Computed values

Q: What does rev-vdW-DF2 give for SnMoTe4 [P-6m2]?
A: The density is 7.171 g/cm³, the mean distance to the nearest neighbour is 2.917 Å, the lattice constant a is 3.609 Å, the lattice constant c is 14.88 Å and the mean distance from the Te site to its 3 nearest neighbours is 2.917 Å.

Task: estimate the PBE result for HfMoN2 [P-6m2].
Answer: resistivity times mean free path, ρλ (in the basal plane) 8.562 10⁻¹⁶ Ω m² and resistivity times mean free path, ρλ (along c) 11.87 10⁻¹⁶ Ω m²

Task: estimate the PBE result for K3TaNb2O9 [Cm] (remark: doubtful).
Answer: hole mass (harmonic mean over directions) 1.574 m_e

Task: estimate the PBEsol result for NiAl [Pm-3m] (on the lattice of PdAl).
Answer: bulk modulus 68 GPa
When unstrained NiAl (Pm-3m) is measured, the bulk modulus is 166 GPa.

Q: What does r2SCAN+rVV10 give for CuSe [Fm-3m]?
A: The density of states within about 0.2 eV of the Fermi level is 0.492 states/eV per atom and the mean Fermi velocity is 8.522 10⁵ m/s.

Q: What does GW (G₀W₀@PBE) give for BaSrTi2O6 [Pm] (at 6 GPa) (remark: doubtful: the cell may not be fully relaxed)?
A: The computed smallest direct gap is 3.595 eV.
Experiment gives BaSrTi2O6 (alloy, Pm-3m) a smallest direct gap of 3.96 eV (film, optical transmittance).

Task: estimate the LAK result for a sheet of BiSbSe3 (remark: doubtful).
Answer: electron affinity 4.73 eV

Task: estimate the LAK result for zincblende InN (remark: doubtful: so small a gap may close between the k-points).
Answer: computed band gap 0.07 eV
Experiment gives InN (F-43m) a band gap of 0.61 eV (zincblende, direct).

Q: What does PET-OMat-S (machine-learned potential) give for AuCdSn8 [C222]?
A: The energy of formation is 0.00 eV/atom.

Task: estimate the LDA result for ordered Sn0.125Si0.375Ge0.5 [P3m1] (+3% shear strain between [0001] and [1-100]).
Answer: density of states within about 0.2 eV of the Fermi level 0.108 states/eV per atom, energy relative to the unstrained cell 2.433 meV/atom and shear stress 1.161 GPa

Q: What does PBEsol give for Mg2CeLa [Fm-3m] (+1% biaxial strain in the (001) plane) (remark: doubtful)?
A: The density of states within about 0.2 eV of the Fermi level is 2.646 states/eV per atom and the spin polarisation near the Fermi level is 58.73 %.

Q: What does PBEsol give for CuPt-type In0.5Ga0.5P (at 1.5 GPa)?
A: The change in volume is -1.933 %.